DFT results

| Compound | Symmetry | Case | Theory | Result | experiment |
|---|---|---|---|---|---|
| cubic MgO | Pm-3m | P = 8 GPa | DFT-HSE06 | lattice constant a 2.580 Å; density ρ 3.899 g/cm^3; nearest-neighbor distance averaged over all atoms 2.234 Å; shortest bond length from Mg to its first coordination sphere 2.234 Å; first-shell Mg bond distance (max.) 2.234 Å; volumetric strain -4.473 % | MgO (periclase, cubic, Fm-3m) at ambient pressure: density = 3.6 g/cm³ |
| infinite-layer FeCaO2 | P4/mmm | P = 4 GPa | DFT-r2SCAN | lattice constant a 3.849 Å; unit-cell parameter c 3.112 Å; density ρ 4.607 g/cm^3; nearest-neighbor distance averaged over all atoms 2.062 Å; Fe-site bond length averaged over the 4 nearest neighbours 1.925 Å | FeCaO2 (P4/mmm) at ambient pressure: a = 3.891, c = 3.354 Å (diffraction) |
| tetragonal Ti2Pr2O5S2 | I4/mmm | - | DFT-PBEsol | lattice constant a 3.817 Å; unit-cell parameter c 22.89 Å; density ρ 5.194 g/cm^3; nearest-neighbor distance averaged over all atoms 2.168 Å | - |
| tetragonal Ge9Sn | I-4 | - | DFT-r2SCAN | lattice constant a 9.111 Å; unit-cell parameter c 5.767 Å; density ρ 5.358 g/cm^3; nearest-neighbor distance averaged over all atoms 2.477 Å; shortest bond length from Ge to its first coordination sphere 2.459 Å; first-shell Ge bond distance (max.) 2.625 Å | - |
| rhombohedral Ga3InBP5 | R3m | -1.5% biaxial strain parallel to (11-20) | DFT-HSE06 | lattice constant a 3.761 Å; unit-cell parameter c 46.33 Å; density ρ 4.245 g/cm^3; nearest-neighbor distance averaged over all atoms 2.241 Å; shortest bond length from P to its first coordination sphere 1.939 Å; first-shell P bond distance (max.) 2.497 Å | - |
| trigonal Sn6Cu3Ag2Co | P3m1 | - | DFT-r2SCAN | lattice constant a 4.136 Å; unit-cell parameter c 15.95 Å; density ρ 8.278 g/cm^3; nearest-neighbor distance averaged over all atoms 2.620 Å | - |
| monoclinic Si2CGe | C2/m | - | DFT-r2SCAN | lattice constant a 6.265 Å; b-axis lattice constant 4.821 Å; unit-cell parameter c 5.181 Å; conventional-cell β 123.6 ° | - |
| trigonal GaInAsSb | P3m1 | - | DFT-PBEsol | lattice constant a 4.297 Å; unit-cell parameter c 7.085 Å; density ρ 5.587 g/cm^3; nearest-neighbor distance averaged over all atoms 2.552 Å | - |
| HfCo2Sn | P42/mmc | spins alternating (100) planes | DFT-PBEsol | lattice constant a 6.208 Å; unit-cell parameter c 6.121 Å; density ρ 11.69 g/cm^3; nearest-neighbor distance averaged over all atoms 2.659 Å | HfCo2Sn (AlCu2Mn type, Fm-3m): density = 11.56 g/cm³ (X-ray density) |
| monoclinic Ag3ScAs2O8 | C2/m | +2.4% biaxial strain parallel to (100) | DFT-HSE06 | lattice constant a 8.923 Å; b-axis lattice constant 5.923 Å; unit-cell parameter c 7.427 Å; density ρ 5.488 g/cm^3; nearest-neighbor distance averaged over all atoms 1.845 Å; shortest bond length from Sc to its first coordination sphere 2.073 Å | - |
| L12 Pd3Ti | - | under uniaxial strain of -2.4% in the [111] direction | DFT-r2SCAN | lattice constant a 3.884 Å; density ρ 10.41 g/cm^3; nearest-neighbor distance averaged over all atoms 2.718 Å; shortest bond length from Ti to its first coordination sphere 2.718 Å; first-shell Ti bond distance (max.) 2.774 Å; average transverse strain 0.659 % | unstrained Pd3Ti (Pm-3m): a = 3.82 Å (diffraction) |
| akimotoite (MgSiO3) | - | under uniaxial strain of -1.5% in the [1-100] direction | DFT-HSE06 | lattice constant a 4.677 Å; unit-cell parameter c 13.58 Å; density ρ 3.850 g/cm^3; nearest-neighbor distance averaged over all atoms 1.801 Å; shortest bond length from Mg to its first coordination sphere 1.980 Å; first-shell Mg bond distance (max.) 2.180 Å | unstrained MgSiO3 (akimotoite, R-3): density = 3.8 g/cm³; unstrained MgSiO3 (ilmenite type, R-3): a = 4.728, c = 13.559 Å |